TaNiSi₂ in I4/mmm / DFT (PBEsol) / lattice constant a 3.634 Å / c-axis lattice parameter 8.037 Å / volumetric mass density 9.257 g/cc / average distance from each atom to its closest neighbor 2.569 Å / shortest Si–neighbor distance in the first coordination shell 2.569 Å / longest Si–neighbour distance in the first coordination sphere 2.709 Å
wurtzite zinc monoxide in P6₃mc, -0.75% biaxial strain in the (0001) plane / DFT (PBE) / lattice constant a 3.262 Å / c-axis lattice parameter 5.343 Å / volumetric mass density 5.488 g/cc / average distance from each atom to its closest neighbor 1.998 Å / shortest Zn–neighbor distance in the first coordination shell 1.998 Å / longest Zn–neighbour distance in the first coordination sphere 2.006 Å; vs experiment: unstrained ZnO (P63mc): a = 3.25, c = 5.204 Å (bulk), density 5.61 g/cm³ (theoretical density)
BiSb3Te6, sheet / DFT-LDA / lattice constant a 4.234 Å / unit-cell parameter b 7.347 Å / average distance from each atom to its closest neighbor 2.995 Å / height difference Δz between the highest and lowest atoms 7.383 Å
GeSi₃C₄ in Pmm2, -1% biaxial strain in the (001) plane / r²SCAN+rVV10 / lattice constant a 2.576 Å / unit-cell parameter b 2.824 Å / c-axis lattice parameter 12.22 Å / volumetric mass density 3.829 g/cc / average distance from each atom to its closest neighbor 1.863 Å / shortest C–neighbor distance in the first coordination shell 1.546 Å
HfNb₃N₄ in Pmm2 / DFT (PBEsol) / lattice constant a 2.991 Å / unit-cell parameter b 5.483 Å / c-axis lattice parameter 5.188 Å / volumetric mass density 10.02 g/cc / average distance from each atom to its closest neighbor 2.194 Å / shortest N–neighbor distance in the first coordination shell 2.181 Å
Sc₂Ge₂Te₅ in P3̄m1 / rev-vdW-DF2 / lattice constant a 4.168 Å / c-axis lattice parameter 17.06 Å / volumetric mass density 5.648 g/cc / average distance from each atom to its closest neighbor 2.915 Å / shortest Te–neighbor distance in the first coordination shell 2.843 Å / longest Te–neighbour distance in the first coordination sphere 3.065 Å
scheelite-type silver pertechnetate / DFT (r2SCAN) / lattice constant a 5.292 Å / c-axis lattice parameter 11.59 Å / volumetric mass density 5.519 g/cc / average distance from each atom to its closest neighbor 1.854 Å / shortest Ag–neighbor distance in the first coordination shell 2.497 Å / longest Ag–neighbour distance in the first coordination sphere 2.578 Å; vs experiment: a = 5.319, c = 11.875 Å (scheelite, X-ray diffraction)
CoPd2Ni in P2/m / DFT (PBEsol) / lattice constant a 4.470 Å / unit-cell parameter b 2.641 Å / c-axis lattice parameter 4.597 Å / volumetric mass density 10.78 g/cc / average distance from each atom to its closest neighbor 2.592 Å / β (conventional cell) 110.3 degrees
Ti2PtNiSi4 in Pm, +0.5% biaxial strain in the (010) plane / DFT (PBE) / lattice constant a 5.950 Å / unit-cell parameter b 2.934 Å / c-axis lattice parameter 6.672 Å / volumetric mass density 6.586 g/cc / average distance from each atom to its closest neighbor 2.458 Å / shortest Si–neighbor distance in the first coordination shell 2.388 Å
YLuO3 in P63/mmc / DFT (PBEsol) / lattice constant a 3.637 Å / c-axis lattice parameter 12.61 Å / volumetric mass density 7.170 g/cc / average distance from each atom to its closest neighbor 2.173 Å
InGaPAs in Pmm2, +1.2% uniaxial strain along [010] / DFT (PBE) / lattice constant a 4.111 Å / unit-cell parameter b 4.188 Å / c-axis lattice parameter 5.848 Å / volumetric mass density 4.791 g/cc / average distance from each atom to its closest neighbor 2.491 Å / shortest As–neighbor distance in the first coordination shell 2.508 Å
Na₂TiCr₂O₇ in Fmmm / PBE+U / lattice constant a 5.851 Å / unit-cell parameter b 11.21 Å / c-axis lattice parameter 16.73 Å
AlB5N5P in P3m1 / r²SCAN+D3(BJ) / lattice constant a 2.594 Å / c-axis lattice parameter 18.88 Å / volumetric mass density 2.749 g/cc / average distance from each atom to its closest neighbor 1.616 Å
LiMg in P6̄m2 / DFT (PBE) / lattice constant a 3.114 Å / c-axis lattice parameter 5.066 Å / volumetric mass density 1.220 g/cc / average distance from each atom to its closest neighbor 3.106 Å / shortest Li–neighbor distance in the first coordination shell 3.106 Å / longest Li–neighbour distance in the first coordination sphere 3.114 Å
Eu₂Os₃Al₁₀ in P4/mbm / PBE+U / lattice constant a 8.937 Å / c-axis lattice parameter 6.661 Å
V₈CN in P4/mmm, at 3 GPa / DFT (PBE) / lattice constant a 3.935 Å / c-axis lattice parameter 7.850 Å / volumetric mass density 5.923 g/cc / average distance from each atom to its closest neighbor 2.123 Å / shortest C–neighbor distance in the first coordination shell 1.968 Å / longest C–neighbour distance in the first coordination sphere 1.979 Å
ZrMoSi₄ in P2 / DFT (r2SCAN) / lattice constant a 4.816 Å / unit-cell parameter b 6.623 Å / c-axis lattice parameter 8.379 Å / volumetric mass density 5.583 g/cc / average distance from each atom to its closest neighbor 2.564 Å / β (conventional cell) 90.82 degrees
hexagonal disilver oxide / DFT (PBE) / lattice constant a 3.199 Å / c-axis lattice parameter 4.988 Å / volumetric mass density 8.706 g/cc / average distance from each atom to its closest neighbor 2.342 Å / shortest Ag–neighbor distance in the first coordination shell 2.342 Å / longest Ag–neighbour distance in the first coordination sphere 2.342 Å; vs experiment: a = 3.072, c = 4.941 Å (anti-CdI2 type, high-temperature/high-pressure form); Ag2O (cubic, Pn-3m): density 7.14 g/cm³ (289.65 K)
BaCoOSe in Cmcm, +2.4% biaxial strain in the (001) plane / DFT (PBEsol) / lattice constant a 4.137 Å / unit-cell parameter b 13.11 Å / c-axis lattice parameter 6.060 Å / volumetric mass density 5.887 g/cc / average distance from each atom to its closest neighbor 2.288 Å / shortest Se–neighbor distance in the first coordination shell 2.443 Å
Nb3MoS8 in R3m / PBE+D3(BJ) / lattice constant a 6.535 Å / c-axis lattice parameter 17.56 Å / volumetric mass density 4.840 g/cc / average distance from each atom to its closest neighbor 2.432 Å
Mo₆MnSe₈ in R3̄ / DFT (PBEsol) / lattice constant a 9.482 Å / c-axis lattice parameter 11.14 Å / volumetric mass density 7.250 g/cc / average distance from each atom to its closest neighbor 2.510 Å
SnGeO2 in P4/nmm, +1.5% biaxial strain in the (001) plane / rVV10 / lattice constant a 3.833 Å / c-axis lattice parameter 9.328 Å / volumetric mass density 5.412 g/cc / average distance from each atom to its closest neighbor 2.202 Å / shortest Sn–neighbor distance in the first coordination shell 2.255 Å / longest Sn–neighbour distance in the first coordination sphere 2.255 Å
Li₂TaNbO₆ in R3, -1% biaxial strain in the (0001) plane / DFT (PBEsol) / lattice constant a 5.086 Å / c-axis lattice parameter 13.88 Å / volumetric mass density 6.147 g/cc / average distance from each atom to its closest neighbor 1.924 Å / shortest Ta–neighbor distance in the first coordination shell 1.905 Å / longest Ta–neighbour distance in the first coordination sphere 2.079 Å
PtNi₄CuAl₆ in Pm, +0.5% uniaxial strain along [010] / DFT (PBEsol) / lattice constant a 6.504 Å / unit-cell parameter b 2.935 Å / c-axis lattice parameter 8.213 Å / volumetric mass density 7.330 g/cc / average distance from each atom to its closest neighbor 2.489 Å / shortest Ni–neighbor distance in the first coordination shell 2.450 Å
PdNi₅Al₆ in C2/m, +1.5% biaxial strain in the (010) plane / DFT (PBEsol) / lattice constant a 8.337 Å / unit-cell parameter b 5.677 Å / c-axis lattice parameter 6.568 Å / volumetric mass density 6.321 g/cc / average distance from each atom to its closest neighbor 2.492 Å / shortest Ni–neighbor distance in the first coordination shell 2.484 Å
GaSn in Imm2, -1% biaxial strain in the (001) plane / DFT (PBE) / lattice constant a 5.423 Å / unit-cell parameter b 16.51 Å / c-axis lattice parameter 3.160 Å / volumetric mass density 6.636 g/cc / average distance from each atom to its closest neighbor 2.826 Å / shortest Ga–neighbor distance in the first coordination shell 2.711 Å
Cs₂LiInCl₆ in R3̄m, +0.8% biaxial strain in the (0001) plane / DFT (r2SCAN) / lattice constant a 7.395 Å / c-axis lattice parameter 36.13 Å / volumetric mass density 3.495 g/cc / average distance from each atom to its closest neighbor 2.770 Å / shortest In–neighbor distance in the first coordination shell 2.526 Å / longest In–neighbour distance in the first coordination sphere 2.536 Å; vs experiment: unstrained Cs2LiInCl6 (R-3m): a = 7.318, c = 36.24 Å (diffraction)
Ge₂Sb₂Se₂Te₃ in Cm / DFT (PBEsol) / lattice constant a 13.09 Å / unit-cell parameter b 5.850 Å / c-axis lattice parameter 9.290 Å / volumetric mass density 6.098 g/cc / average distance from each atom to its closest neighbor 2.746 Å / β (conventional cell) 134.7 degrees
Ni₃Sn₄ in C2/m, +0.5% biaxial strain in the (001) plane / DFT (PBE) / lattice constant a 12.37 Å / unit-cell parameter b 4.122 Å / c-axis lattice parameter 5.249 Å / volumetric mass density 8.368 g/cc / average distance from each atom to its closest neighbor 2.614 Å / shortest Sn–neighbor distance in the first coordination shell 2.562 Å; vs experiment: Ni3Sn4 (C2/m): a = 12.214, b = 4.06, c = 5.219 Å (diffraction, on the paper's own axes); unstrained Ni3Sn4 (C2/m): density 8.64 g/cm³
Co₂AgCu₂ in R3̄m / DFT (PBE) / lattice constant a 2.632 Å / c-axis lattice parameter 32.08 Å / volumetric mass density 9.135 g/cc / average distance from each atom to its closest neighbor 2.518 Å / shortest Cu–neighbor distance in the first coordination shell 2.563 Å / longest Cu–neighbour distance in the first coordination sphere 2.792 Å
Mo₅B₂Si in I4/mcm, at 15 GPa / DFT (PBEsol) / lattice constant a 5.910 Å / c-axis lattice parameter 10.83 Å / volumetric mass density 9.299 g/cc / average distance from each atom to its closest neighbor 2.258 Å / shortest B–neighbor distance in the first coordination shell 2.037 Å / longest B–neighbour distance in the first coordination sphere 2.351 Å; vs experiment: Mo5B2Si (I4/mcm) at ambient pressure: a = 6.027, c = 11.067 Å; Mo5B2Si (T2, tetragonal D8, I4/mcm) at ambient pressure: density 8.8 g/cm³
In₃P₂As in Cc, -1% uniaxial strain along [001] / DFT (PBEsol) / lattice constant a 7.270 Å / unit-cell parameter b 12.66 Å / c-axis lattice parameter 7.203 Å / volumetric mass density 5.100 g/cc / average distance from each atom to its closest neighbor 2.554 Å / shortest In–neighbor distance in the first coordination shell 2.541 Å